Task: estimate the r2SCAN result for tetragonal AuLa2LiO2S2 in P-4m2.
Answer: formation energy per atom -2.43 eV per atom

Task: estimate the HSE06 result for monoclinic F8InNi2 in C2/m (same cell size and shape as Pd2InF8).
Answer: net magnetic moment μ 0.27 μ_B/atom

Task: estimate the r2SCAN result for orthorhombic AlAuTi in Immm.
Answer: formation energy per atom -0.52 eV per atom

Task: estimate the MACE-MPA-0 (machine-learned potential) result for trigonal CGeSi in P3m1 (ε_[0001] = -2%, uniaxial).
Answer: strain energy 2.427 meV per atom and uniaxial stress (tension positive) -2.795 GPa

Task: estimate the AM05+SOC result for trigonal NbS3TeW in P3m1.
Answer: N(E) within ~0.2 eV of EF 0.547 states/eV per atom

Q: What does WC give for Pt6CdAg3 in Pm?
A: The N(E) within ~0.2 eV of EF is 0.641 states/eV per atom.

Task: estimate the HSE06 result for tetragonal FeNi2RuY4 in I4/mmm.
Answer: V/N 19.2 Å³/atom

Task: estimate the r2SCAN result for tetragonal AuMg3Pt2 in P4/mmm (+1.5% biaxial strain parallel to (110)).
Answer: N(E) within ~0.2 eV of EF 0.234 states/eV per atom, strain energy 3.584 meV per atom and avg. in-plane stress (+ = tension) 2.401 GPa

Task: estimate the HSE06 result for tetragonal AlC2Ti in P4/mmm (same cell size and shape as HfAlC2).
Answer: calculated bandgap 0.00 eV

Task: estimate the PBEsol result for tetragonal BCu2InS4 in I-4.
Answer: calculated minimum vertical band gap 1.202 eV

Task: estimate the PBEsol result for tetragonal C3N3Ti5W in P4mm.
Answer: V/N 9.7 Å³/atom

Q: What does PBEsol give for cubic Ba3MgO in Pm-3m (+1% biaxial strain parallel to (001)) (remark: without LO-TO splitting)?
A: The ω_max(Γ) is 142 1/cm.

Q: What does PBEsol give for rhombohedral AuH2Na in R-3m (remark: without LO-TO splitting)?
A: The ω_max(Γ) is 2084 1/cm.

Q: What does MACE-MPA-0+D3(BJ) (machine-learned potential) give for Ca3GeO in Imma (+0.75% biaxial strain in the (001) plane)?
A: The V/N is 21.2 Å³/atom.
When unstrained Ca3GeO (Pm-3m) is measured, the volume is 21.14 Å³/atom (diffraction).

Q: What does PBEsol give for orthorhombic AgAsCs2 in Cmcm (+1.5% biaxial strain parallel to (001))?
A: The lowest optical-branch frequency at the BZ center (negative for an imaginary mode) is 36.97 1/cm.

Task: estimate the r2SCANh result for cubic hafnium silicate in F-43m.
Answer: calculated minimum vertical band gap 6.173 eV

Task: estimate the HSE06 result for trigonal Br6LiRbTe in P312.
Answer: V/N 37.5 Å³/atom

Task: estimate the LDA result for orthorhombic Br2FrKNaORb in Imm2.
Answer: average electron effective mass 0.30 m_e

Task: estimate the WC result for D022 Pd3Ta.
Answer: N(E) within ~0.2 eV of EF 0.361 states/eV per atom and average electron speed at the Fermi level 5.263 10⁵ m/s

Task: estimate the r2SCAN result for rhombohedral BiBr6CsLi2 in R-3 (-0.5% biaxial strain parallel to (10-10)).
Answer: calculated minimum vertical band gap 3.862 eV

Q: What does PET-MAD-S 1.6 (machine-learned potential) give for tetragonal FH2K2Rb in I4/mmm?
A: The VRH shear modulus G is 13.11 GPa, the isotropic Young's modulus in the Voigt–Reuss–Hill (VRH) scheme is 32.06 GPa, the elastic modulus C11 is 36.32 GPa, the elastic modulus C12 is 16.80 GPa, the elastic modulus C13 is 5.67 GPa and the elastic modulus C33 is 44.48 GPa.

Q: What does r2SCAN give for monoclinic hafnium oxide (-1% biaxial strain parallel to (010))?
A: The distance from Hf to its farthest first-shell neighbor is 2.215 Å and the strain along the (010) plane normal is 0.772 %.

Task: estimate the r2SCAN result for HfNb2AlC4 in Pmmm.
Answer: N(E) within ~0.2 eV of EF 0.220 states/eV per atom

Task: estimate the GLLB-SC result for triclinic Mg5SSe3Te2Zn in P1.
Answer: hole effective mass (harmonic mean over directions) 0.994 m_e

Q: What does r2SCAN+D3(BJ) give for NaHTe in P21/m?
A: The calculated minimum vertical band gap is 2.504 eV.

Q: What does LDA give for Co2Al3RuCu2 in I4mm?
A: The net magnetic moment μ is 0.10 μ_B/atom.

Q: What does PBEsol give for triclinic BrCdF5KSb in P1?
A: The bulk modulus B is 15 GPa.

Task: estimate the r2SCAN result for trigonal AlGa2Ni2 in P-3m1 (-0.5% biaxial strain parallel to (0001)).
Answer: unit cell dimension a 3.994 Å, unit-cell edge length c 4.846 Å, ρ_calc 7.038 g/cc, avg. NN distance rNN 2.412 Å, minimum distance from Ga to its nearest neighbors 2.420 Å and distance from Ga to its farthest first-shell neighbor 2.882 Å

Q: What does r2SCAN give for Cs4SiGeS6 in Cm?
A: The maximum zone-centre vibrational frequency of the computational cell is 580.5 1/cm and the enthalpy of mixing ΔH_mix from the C2/m end members Cs2SiS3 and Cs2GeS3 is 0.742 meV per atom.

Q: What does PBEsol give for rock-salt HfN in Fm-3m (+0.8% uniaxial strain along [111])?
A: The basal-plane resistivity due to electron-phonon scattering at 300 K is 11.28 uOhm cm, the phonon-limited resistivity along the c axis at 300 K is 11.14 uOhm cm, the electron-phonon mass enhancement parameter λ is 0.719 and the conduction-electron mean free path at 300 K is 5.976 nm.
As measured, unstrained HfN (Fm-3m) has a resistivity of 33 μΩ cm (295 K, handbook value). As measured, unstrained HfN (fcc, Fm-3m) has a resistivity of 33 μΩ cm.

Q: What does r2SCAN give for cubic PtSi2 in Fm-3m?
A: The N(E) within ~0.4 eV of EF is 0.265 states/eV per atom.

Task: estimate the PBEsol on HSE06 bands+SOC result for trigonal AsGa2P in P3m1 (-1% biaxial strain parallel to (0001)).
Answer: isotropically averaged electron mobility μe at 300 K 337.6 cm² V⁻¹ s⁻¹, average in-plane electron mobility at 300 K (strain plane) 289.7 cm² V⁻¹ s⁻¹, μn (300 K, normal to strain plane) 433.3 cm² V⁻¹ s⁻¹, directionally averaged hole mobility at 300 K 614.3 cm² V⁻¹ s⁻¹, 300 K average hole mobility in the plane of the applied strain 808.7 cm² V⁻¹ s⁻¹ and μh,⊥ (⊥ to strained plane, T = 300 K) 225.5 cm² V⁻¹ s⁻¹
Experimentally, GaP0.5As0.5 (alloy, F-43m) has an electron mobility of 250 cm²/(V s) (single crystal, film, 1.5e+17 carriers per cm³, 300 K, epitaxial, n-type, Se, Te or Sn doped).